First-principles data

r²SCAN predicts that orthorhombic lanthanum scandate in Pnma, No. 62 has a volume per atom of 13.3 Å3/atom. In the lab, LaScO3 (Pnma) shows a volume of 13.31 Å³/atom (diffraction).
r2SCAN+rVV10 predicts that a monoclinic In$_6$S$_7$(101)/cubic Si(110) junction has a separation work of 1.39 J/m2, a minimum interfacial distance of 2.19 Å and a dipole potential step across the interface of -0.0887 eV.
r2SCAN+rVV10 gives monolayer PtS2 on Mo(110) (remark: the sheet didn't stay whole) a work of separation without relaxation of 2.28 J/m2, a sheet-to-surface distance of 2.19 Å, a work function Φ of the contact of 4.80 eV and a change in E$_{vac}$ after adding the 2D layer of 0.555 eV.
r2SCAN+rVV10 gives R-3m NaHoS2(0001) on Cmcm InPO4(010) a separation work of 0.386 J/m2, a minimum interfacial distance of 2.19 Å and a dipole potential step across the interface of -2.27 eV.
r²SCAN gives HgCd$_2$ in I4/mmm, No. 139 a net spin moment of 0.00 μB/atom.
r2SCAN+rVV10 gives a cubic YN(100)/hexagonal WSe$_2$(0001) junction a separation work of 0.520 J/m2, a minimum interfacial distance of 3.22 Å and a dipole potential step across the interface of -0.766 eV.
r2SCAN+rVV10 predicts that a cubic MgSe(100)/cubic Si(100) junction has a separation work of 0.814 J/m2, a minimum interfacial distance of 2.72 Å and a dipole potential step across the interface of -1.21 eV.
r2SCAN+rVV10 predicts that a pyrite-type PdSb$_2$(100)/NaCl-type ThGe(100) junction has a separation work of 1.38 J/m2, a minimum interfacial distance of 2.56 Å and a contact potential of 0.756 eV.